HSE06+D3(BJ) run on Mo₂V₂S₇Te [P3m1, #156] finished: DOS within ~0.4 eV of EF = 0.086 states/eV per atom, near-EF spin polarization = 32.52 %, max. atomic spin moment ms = 1.162 μB
WC run on Mn₃V₃Si₂ [Pn-3m, #224] (remark: doubtful) finished: net spin moment = 0.19 μ_B/atom
DFT-PBEsol run on LaRh₂Zn₅ [Immm, #71], (010) surface plane, 3.7 Å film finished: workfunction = 3.93 eV
DFT-PBEsol run on Cs₂VF₄ [I4/mmm, #139], O_F center (next to 1 V), 1 in 20 (remark: not the ground state) finished: energy of substitution = 0.98 eV
DFT-r2SCAN run on Fr2HgF2Cl2 [I4/mmm], (001) surface, 8.0 Å film finished: ionization potential = 5.85 eV
r2SCAN+D3(BJ) run on ordered GaSe₀.₇₅S₀.₂₅ [Pmc2₁, #26], neutral V_Ga center (site 2 of 4), 32-atom cell (remark: doubtful: the moment doesn't fit the electron count, so bands are partly filled on this k-mesh) finished: total spin moment per cell = 0.766 μB, max. atomic spin moment ms = 0.178 μB
DFT-PBEsol run on In₂BSb₃ [I-4m2, #119], (100) surface plane, 6.4 Å film finished: surface energy per unit area = 0.47 J/m^2
MVS run on HfS₃ [P2₁/m, #11], Na_Hf center, 1 in 8 finished: total spin moment per cell = 0.997 μB, max. atomic spin moment ms = 0.164 μB
DFT-HSE06 run on Ga₄NP₂As [Cm, #8], (010) surface plane, 3.7 Å film finished: calculated smallest direct gap = 3.119 eV
r2SCAN-L run on Mg3Ag2Ga9 [C2/m], Pb substituting for Ag, 1 in 4 finished: DOS within ~0.4 eV of EF = 0.339 states/eV per atom
HISS run on MgZn₂Se₂Te [Imm2, #44] finished: calculated smallest direct gap = 2.534 eV
DFT-HSE06 run on Ba2Sn3O8 [C2/m], (110) surface, 5.7 Å film finished: surface energy per unit area = 0.81 J/m^2
DFT-PBEsol run on clinopyroxene LiFeSi₂O₆ [C2/c, #15], (110) surface plane, 12.6 Å film (remark: not the ground state) finished: electron affinity (EA) = 5.82 eV
optB88-vdW run on ZrTiTa2N4 [Pmm2], Mo substituting for Ti, 1 in 4 finished: DOS within ~0.4 eV of EF = 0.345 states/eV per atom
DFT-HSE06 run on GdRuO4 [P21/c], (001) surface, 3.6 Å film (remark: not the ground state; doubtful: it includes the strain energy of another functional's geometry) finished: surface energy per unit area = 0.98 J/m^2
DFT-HSE06 run on BaRuO₄F [C2/m, #12] finished: calculated maximum bandgap in the neighbourhood of the Fermi energy = 2.322 eV, calculated highest occupied to lowest unoccupied eigenvalue gap = 0.106 eV, max. atomic spin moment ms = 0.485 μB
DFT-r2SCAN run on Ti₃TaIn₂ [P4/mmm, #123], (110) surface plane, 4.6 Å film finished: mean nearest-neighbor separation = 2.757 Å, film thickness (nucleus to nucleus) = 2.548 Å, shortest interatomic contact = 2.701 Å
DFT-r2SCAN run on U₃Ru₂RhSn₃ [P-6, #174] finished: net spin moment = 0.68 μ_B/atom
mTASK run on MgIn6Sn2 [P-3m1], (11-20) surface, 10.3 Å film (remark: doubtful) finished: workfunction = 3.35 eV
HSE06+D3 run on AgC₄N₃ [Ima2, #46] finished: cell length a = 7.896 Å, b lattice parameter = 10.26 Å, lattice constant c = 6.358 Å; vs experiment: a = 8.008, b = 10.072, c = 6.228 Å (single crystal, 250 K, single-crystal X-ray diffraction, on the paper's own axes)
MACE-MPA-0 (machine-learned potential) run on AuCu4In [F-43m], neutral Au-on-In antisite, 24-atom cell, from the pure elements finished: formation energy E_f = 0.26 eV
vdW-DF run on AuF₂ [Cmce, #64], Cu_Au center, 1 in 8 finished: DOS within ~0.4 eV of EF = 0.525 states/eV per atom, total spin moment per cell = 0.009 μB, max. atomic spin moment ms = 0.004 μB
DFT-r2SCAN run on Zr3Ga5 [Cmcm], (100) surface, 8.8 Å film finished: DOS within ~0.2 eV of EF = 0.492 states/eV per atom
r2SCAN-L run on FeRh₂Se₄ [P-1, #2], Au_Fe center, 1 in 4 (remark: doubtful: the moment doesn't fit the electron count, so bands are partly filled on this k-mesh) finished: total spin moment per cell = 3.349 μB, max. atomic spin moment ms = 3.090 μB
DFT-r2SCAN run on CdHg₃Zn₄S₈ [P3m1, #156] finished: cell length a = 3.971 Å, lattice constant c = 26.44 Å
DFT (LDA) run on KVCl6 [F-43m], (110) surface, 17.0 Å film (remark: doubtful: it includes the strain energy of another functional's geometry) finished: surface energy per unit area = 0.10 J/m^2
r2SCAN+D3(BJ) run on Ca3RhIn3Ge2 [P-62m] finished: E_f = -0.69 eV/atom
MS0 run on HfMo2O8 [P-3m1], sheet, 1 layer finished: ionization potential = 9.10 eV
DFT-PBEsol run on SrMn₂F₆ [P-31m, #162], (10-11) surface plane, 3.5 Å film finished: calculated energy band gap = 2.09 eV
DFT-r2SCAN run on Cd₆SSe₄Te [Cm, #8], neutral Hᵢ center, 36-atom cell, from the pure elements finished: formation energy E_f = 1.78 eV
DFT-r2SCAN run on Ca₃RhSn₃ [C2/m, #12], (110) surface plane, 8.4 Å film finished: mean nearest-neighbor separation = 2.832 Å, film thickness (nucleus to nucleus) = 7.824 Å, shortest interatomic contact = 2.554 Å
HSE12s run on Cd₇S₆Se [R3m, #160], neutral V_S center (site 4 of 6), 42-atom cell finished: calculated maximum bandgap in the neighbourhood of the Fermi energy = 1.932 eV, calculated highest occupied to lowest unoccupied eigenvalue gap = 1.932 eV